Task: estimate the G0W0 from r²SCAN result for NaYMgSb$_{2}$ [P3m1, #156] (start: r²SCAN).
Answer: least direct gap by G0W0 from r2SCAN 2.11 eV and excess of the least direct gap over the band gap by G0W0 from r2SCAN 0.81 eV

Q: What does G0W0 from r²SCAN give for Mg$_{2}$CdAs$_{2}$ [P3m1, #156] (start: r²SCAN)?
A: The least direct gap by G0W0 from r2SCAN is 1.22 eV and the excess of the least direct gap over the band gap by G0W0 from r2SCAN is 0.02 eV.

Q: What does G0W0 from r²SCAN give for ScAlO3 [R3m]?
A: The least direct gap by G0W0 from r2SCAN is 7.11 eV and the excess of the least direct gap over the band gap by G0W0 from r2SCAN is 0.04 eV.

Task: estimate the G0W0 from r²SCAN result for 2H-SnS2 [P-3m1].
Answer: least direct gap by G0W0 from r2SCAN 2.96 eV and excess of the least direct gap over the band gap by G0W0 from r2SCAN 0.37 eV
Measurements on it find a smallest direct gap of 2.88 eV (CdI2 type, single crystal, forbidden direct transitions, optical absorption).

Task: estimate the G0W0 from r²SCAN result for LiCaYN$_{2}$ [P3m1, #156].
Answer: least direct gap by G0W0 from r2SCAN 3.32 eV and excess of the least direct gap over the band gap by G0W0 from r2SCAN 0.30 eV

Q: What does G0W0 from r²SCAN give for ZrO(ClO2)2 [C2]?
A: The least direct gap by G0W0 from r2SCAN is 5.66 eV and the excess of the least direct gap over the band gap by G0W0 from r2SCAN is 0.00 eV.

Q: What does G0W0 from r²SCAN give for CdGeN$_{2}$ [P4$_{1}$2$_{1}$2, #92]?
A: The least direct gap by G0W0 from r2SCAN is 2.15 eV and the excess of the least direct gap over the band gap by G0W0 from r2SCAN is 0.00 eV.

Q: What does G0W0 from r²SCAN give for RbScO$_{2}$ [P6$_{3}$/mmc, #194]?
A: The least direct gap by G0W0 from r2SCAN is 6.45 eV and the excess of the least direct gap over the band gap by G0W0 from r2SCAN is 0.47 eV.

Q: What does G0W0 from r²SCAN give for Cs$_{2}$HfS$_{3}$ [Cmcm, #63]?
A: The least direct gap by G0W0 from r2SCAN is 3.63 eV and the excess of the least direct gap over the band gap by G0W0 from r2SCAN is 0.00 eV.

Task: estimate the G0W0 from r²SCAN result for Hg$_{3}$SiSe$_{2}$F$_{6}$ [P$\bar{3}$m1, #164].
Answer: least direct gap by G0W0 from r2SCAN 5.48 eV and excess of the least direct gap over the band gap by G0W0 from r2SCAN 0.41 eV

Task: estimate the G0W0 from r²SCAN result for ReSeS [F-43m] (start: r²SCAN).
Answer: least direct gap by G0W0 from r2SCAN 1.74 eV and excess of the least direct gap over the band gap by G0W0 from r2SCAN 0.64 eV
Measurements on ReSeS (alloy, P-1) find an optical gap of 1.39 eV (exciton peak in optical absorption).

Q: What does G0W0 from r²SCAN give for In$_{3}$AlSe$_{5}$S [P1, #1]?
A: The least direct gap by G0W0 from r2SCAN is 2.32 eV and the excess of the least direct gap over the band gap by G0W0 from r2SCAN is 0.00 eV.